DFT results

GeMgO3 in C2/m, No. 12, -2% biaxial strain in the (001) plane by revPBE+D3(BJ) => harmonic average of the effective mass of holes over crystal directions 2.886 m₀
AlCuI4, two-dimensional crystal, +0.5% biaxial strain in its plane by GGA-PBE => theoretical minimum direct energy gap 0.791 eV
HfN3TiZr in P3m1, No. 156 by WC => electronic density of states near the Fermi level (within about 0.4 eV) 0.353 states/eV per atom
Ti3CN2 in C2/m by GGA-PBEsol => V/N 9.5 A^3/atom
PbHfO2S in Pmm2 by GGA-PBEsol => largest O–ligand distance in the first coordination shell 2.044 Å
Pt2Ni2GeSi3 in Pm, +1.5% uniaxial strain along [100] by PW91 => electronic density of states near the Fermi level (within about 0.2 eV) 0.260 states/eV per atom
C2I2SrZr in Cm, No. 8, +0.8% biaxial strain in the (001) plane by LDA => theoretical energy gap 0.00 eV
Bi5Sb3 in R3m, No. 160 by r²SCAN => V/N 35.0 A^3/atom
Ge3Si3N8 in P-6 by r²SCAN => theoretical minimum direct energy gap 3.552 eV
CaClF in F-43m, No. 216 by LDA (remark: without LO-TO splitting) => highest optical phonon frequency at Γ 280 1/cm
Y2GeSiO7 in Cm by MACE-MPA-0+D3(BJ) (machine-learned potential) => isotropic shear modulus μ (Hill approximation) 49.53 GPa, polycrystalline Young's modulus (Hill) 131.6 GPa
MoSe6Te2W3 in Pmm2, No. 25, -1% uniaxial strain along [001] by HSE06@PBE => theoretical energy gap 1.16 eV
Ba3O12Sn4Sr in Pmm2, No. 25, -2.4% uniaxial strain along [100] by GGA-PBEsol => V/N 13.7 A^3/atom
SiTi in I-4m2, No. 119 by GGA-PBE => density 3.942 g/cc, average nearest-neighbour interatomic distance 2.517 Å, lattice parameter along the a axis 4.846 Å, unit-cell edge length c 2.725 Å, average of the 6 shortest interatomic distances from the Ti site 2.586 Å; vs observed: SiTi (orthorhombic, Pnma): density = 4.32 g/cm³ (theoretical density)
Cr2MoO9 in P-3m1, No. 164 by SCAN => electronic density of states near the Fermi level (within about 0.4 eV) 0.479 states/eV per atom
CdMgO6Sn2 in R3, No. 146, -1% uniaxial strain along [1-100] by MACE-MPA-0 (machine-learned potential) => E_strain 0.744 meV atom⁻¹, tension-positive uniaxial stress -1.909 GPa
CGe in Imm2, No. 44 by r2SCAN+D3(BJ) => electronic density of states near the Fermi level (within about 0.2 eV) 0.051 states/eV per atom
Ge2N2O in Cmc21, +1.6% biaxial strain in the (001) plane, other dimensions held by GGA-PBEsol => E_strain 4.114 meV atom⁻¹, average in-plane stress (tensile positive) 3.303 GPa
In4AlBN6 in P3m1 by GGA-PBE => theoretical energy gap 0.16 eV
BaSnHfZrO6 in I-4 by MACE-MPA-0 (machine-learned potential) (remark: without LO-TO splitting) => highest optical phonon frequency at Γ 747 1/cm
rock-salt NiO by HSE (remark: not the ground state) => largest local magnetic moment (spin contribution) 1.732 Bohr magnetons; vs observed: ordered moment = 2 μB (for Ni, bulk)
WCuAl10 in R-3 by GGA-PBEsol => electronic density of states near the Fermi level (within about 0.4 eV) 0.485 states/eV per atom
cubic BaO3Ti, +1.5% biaxial strain in the (110) plane, other dimensions held by GGA-PBEsol => E_strain 7.014 meV atom⁻¹, average in-plane stress (tensile positive) 6.066 GPa
BaCaO6Ti2 in Cm, No. 8 by GGA-PBE => V/N 12.8 A^3/atom
S4Se2Sn2Ti, two-dimensional crystal by r²SCAN => harmonic average of the effective mass of holes over crystal directions 0.330 m₀
Li2HfWO6 in R3 by GGA-PBE (remark: doubtful) => electron effective mass m* 1.43 m₀
AlB2-type B2V by r²SCAN => lattice parameter along the a axis 2.987 Å, unit-cell edge length c 3.017 Å, density 5.168 g/cc, average nearest-neighbour interatomic distance 1.914 Å; vs observed: a = 2.99, c = 3.054 Å (polycrystal, X-ray diffraction), density = 5.1 g/cm³ (hexagonal, X-ray)
Li2SiO3 in Cmc21, -2.4% biaxial strain in the (100) plane by LDA (remark: without LO-TO splitting) => highest optical phonon frequency at Γ 1047 1/cm
CSi2 in P-3m1, No. 164 by GFN1-xTB (tight binding) => bulk modulus 129 GPa
Co9Cu5 in P3m1, No. 156 by EAM (force field) => V/N 11.4 A^3/atom
Al2AsP in C2, No. 5 by PET-MAD-S 1.6 (machine-learned potential) => θD from elastic constants 446.6 K
Zr2GeSiO8 in P-4m2, +3% biaxial strain in the (100) plane by GGA-PBEsol => unit-cell edge length c 8.642 Å, density 2.280 g/cc, average nearest-neighbour interatomic distance 1.738 Å, distance from germanium to the closest atom in its first coordination shell 1.750 Å, largest Ge–ligand distance in the first coordination shell 1.754 Å, strain component in the direction normal to (100) -3.902 %